monoclinic SnHfSi2O8 (Pm) (ε_biax = +2% in the (001) plane) was studied in CHGNet 0.3.0+D3(BJ) (machine-learned potential), where its mean atomic volume equals 10.2 A^3/atom. tetragonal lead tin zirconium oxide (PbSnZr2O6) (P4/mmm) was studied in DFT-PBEsol, where its mean atomic volume equals 14.1 A^3/atom. Within SCAN, Fe2PtNi (P2/m) is found to have a density of states N(E) averaged over approximately E_F ± 0.2 eV of 0.775 states/eV per atom, an average v_F of 3.566 10⁵ m/s, a spin polarisation in the vicinity of the Fermi level of -59.51 % and a maximum local spin moment of 2.983 Bohr magnetons. rhombohedral ordered CdS0.2Se0.8 (R-3m) was studied in PET-OMat-S (machine-learned potential), where its minimum optical phonon frequency ω_min at the Γ point (imaginary modes negative) equals -35.67 cm^-1. orthorhombic ZrHf2GeO8 (C222) was studied in DFT-PBE, where its formation enthalpy equals -3.00 eV per atom. orthorhombic magnesium zinc mercury selenide (MgZn2HgSe4) (Pmm2) (ε_biax = +0.5% in the (001) plane) was studied in MACE-MPA-0 (machine-learned potential), where its mean atomic volume equals 26.3 A^3/atom. Within MACE-MPA-0 (machine-learned potential), tetragonal indium aluminum phosphide (In6AlP7) (I-4m2) (ε_biax = +1.5% in the (001) plane) is found to have a mean atomic volume of 26.0 A^3/atom. cubic iron zinc oxide (Fe5ZnO8) (F-43m) was studied in vdW-DF-C09, where its computed energy gap equals 0.00 eV. tetragonal Cr-Ni-Zn compound Cr2NiZn (P4/mmm) was studied in DFT-PBEsol (remark: not the ground state), where its net spin moment equals 1.11 μB/atom. Within DFT (LDA), cubic cesium potassium nickel fluoride (CsKNiF6) (F-43m) is found to have a formation enthalpy of -2.40 eV per atom. Zn3SeTe2 (Imm2) was studied in PET-OMat-S (machine-learned potential), where its formation enthalpy equals -0.54 eV per atom. monoclinic ordered Ge0.625Si0.375 (Cm) (ε_[010] = -1%, uniaxial) was studied in Tersoff (force field), where its mean atomic volume equals 21.5 A^3/atom. Within DFT-PBEsol, B1 yttrium monosulfide (at a pressure of 0.5 GPa) is found to have a mean atomic volume of 20.2 A^3/atom. When YS (Fm-3m) at ambient pressure is measured, the volume is 20.65 Å³/atom (diffraction). fluorite CdF2 (Fm-3m) (+2.4% biaxial strain in the (111) plane, other dimensions held) was studied in DFT-PBE, where its strain energy equals 7.836 meV per atom and its mean in-plane normal stress in the tension-positive convention equals 4.147 GPa. cubic Mn-Co-Al compound Mn6Co7Al16 (Fm-3m) was studied in DFT-PBE, where its maximum local spin moment equals 2.470 Bohr magnetons. Al5P3As2 (R3m) was studied in DFT-PBE, where its mean atomic volume equals 21.9 A^3/atom. Within GFN1-xTB (tight binding), orthorhombic ordered W0.75Mo0.25Se2 (Pmm2) (at a pressure of 6 GPa) is found to have a mean atomic volume of 17.5 A^3/atom. rhombohedral Ti-Cr-Fe-Cu compound Ti4CrFe2Cu (R3m) was studied in SevenNet-0 (machine-learned potential), where its minimum optical phonon frequency ω_min at the Γ point (imaginary modes negative) equals 83.80 cm^-1. La2YAl3O9 (P-3m1) was studied in r2SCAN+rVV10, where its directional harmonic mean hole mass ⟨1/m_h*⟩⁻¹ equals 0.853 m₀. Within SevenNet-0 (machine-learned potential), monoclinic iridium cobalt nickel silicide (IrCoNi2Si8) (Cm) is found to have a modulus of rigidity (Hill average) of 11.55 GPa and a Young's modulus E in the Hill approximation of 33.85 GPa. Within GW (G0W0@PBE), orthorhombic zirconium germanate (Cmmm) is found to have a computed direct gap E_g,dir of 2.829 eV. Within GW (G0W0@PBE), AlPS2Te2 (C2) is found to have a computed direct gap E_g,dir of 1.410 eV. Within GW (G0W0@PBE), CuPt-ordered GaAlAs2 (R3m) is found to have a computed direct gap E_g,dir of 1.728 eV. Within DFT (LDA), Mg2ZnO3 (P-3m1) is found to have a directional harmonic mean hole mass ⟨1/m_h*⟩⁻¹ of 1.069 m₀. Within DFT (LDA), TiWCN (P3m1) (-1% uniaxial strain along [0001]) is found to have a mean atomic volume of 9.8 A^3/atom. Within revTPSS, monoclinic PbSn3Ge4Si4 (Cm) (+1% uniaxial deformation along [010], cell otherwise fixed) is found to have a density of states N(E) averaged over approximately E_F ± 0.4 eV of 0.062 states/eV per atom. Within r2SCAN+D3(BJ), CsKGe2Br6 (Pm) (-2% uniaxial strain along [100]) is found to have an effective mass of electrons of 0.55 m₀. Within DFT (LDA), Mn2SnTiO6 (R3) is found to have a formation enthalpy of -2.16 eV per atom. Within DFT-PBEsol, tetragonal tantalum tungsten chromium nitride (TaWCr2N2) (P4mm) (remark: doubtful) is found to have a density of states N(E) averaged over approximately E_F ± 0.2 eV of 0.393 states/eV per atom. Within PBE+U, orthorhombic MnLa2SbO7 (Imma) is found to have a length of lattice vector a of 7.375 Å, a lattice parameter b of 7.680 Å and a cell length c of 10.73 Å. Pd3Pb2S2 (R-3m) (+2% uniaxial strain along [11-20], other dimensions held) was studied in DFT-PBEsol, where its strain energy equals 1.967 meV per atom and its axial stress under uniaxial loading (tensile positive) equals 1.618 GPa. orthorhombic titanium iridium oxide (TiIrO4) (Cmmm) was studied in DFT-PBEsol, where its computed energy gap equals 0.00 eV.